Computed values

[PET-OMAD-S (machine-learned potential)] In2Ga2PSb3 [P3m1], -1.6% strain applied along the [0001] axis (remark: without LO-TO splitting): highest optical phonon frequency at Γ = 307 1/cm
[DFT (PBEsol)] GdAsO4 [I41/amd] (remark: without LO-TO splitting): highest optical phonon frequency at Γ = 847 1/cm [observed: highest zone-centre phonon = 887 cm⁻¹ (polarised Raman)]
[r2SCAN meta-GGA] Lu2BiAsO8 [C2], (001) in-plane biaxial strain of +1.2% (remark: doubtful: the cells may differ in a second way, such as a distortion that only some of them made, so their differences needn't come from the stated change; without LO-TO splitting): highest optical phonon frequency at Γ = 782 1/cm
[rVV10] InBr2 [C2/m] (remark: without LO-TO splitting): highest optical phonon frequency at Γ = 226 1/cm
[HSE06 hybrid DFT] HfTiGe2 [P2/m] (remark: without LO-TO splitting): highest optical phonon frequency at Γ = 276 1/cm
[r2SCAN meta-GGA] Zr4GeSi [I422], -4.5% biaxial strain in the (100) plane (remark: without LO-TO splitting): highest optical phonon frequency at Γ = 352 1/cm
[DFT (PBEsol)] GaAl2BAs4 [R3m] (remark: without LO-TO splitting): highest optical phonon frequency at Γ = 622 1/cm
[DFT (PBEsol)] MgAgAlTe3 [Cm] (remark: without LO-TO splitting): highest optical phonon frequency at Γ = 326 1/cm
[r2SCAN meta-GGA] rock-salt PbSe [Fm-3m], (110) in-plane biaxial strain of -2.4% (remark: without LO-TO splitting): highest optical phonon frequency at Γ = 67 1/cm [observed: unstrained PbSe (Fm-3m): zone-centre TO phonon = 44 cm⁻¹ (300 K)]
[HSE06 hybrid DFT] Cd5SSe3Te [R3m], at 2 GPa (remark: without LO-TO splitting): highest optical phonon frequency at Γ = 289 1/cm
[HSE06 hybrid DFT] Li2BaSnO4 [I-42m] (remark: without LO-TO splitting): highest optical phonon frequency at Γ = 655 1/cm
[DFT (PBEsol)] SnSe2 [I-42d] (remark: doubtful: it relaxed to a cell whose proportions differ from the given one's by over 8%; without LO-TO splitting): highest optical phonon frequency at Γ = 238 1/cm
[HSE06 hybrid DFT] B1 HfC, (111) in-plane biaxial strain of +3% (remark: without LO-TO splitting): highest optical phonon frequency at Γ = 387 1/cm
[r2SCAN meta-GGA] anti-NiAs-type NbN, +0.75% strain applied along the [1-100] axis (remark: without LO-TO splitting): highest optical phonon frequency at Γ = 661 1/cm
[HSE06 hybrid DFT] LiRuF6 [P312], (11-20) in-plane biaxial strain of +3% (remark: without LO-TO splitting): highest optical phonon frequency at Γ = 669 1/cm
[HSE06 hybrid DFT] Nb2PtPd [P4/mmm] (remark: without LO-TO splitting): highest optical phonon frequency at Γ = 246 1/cm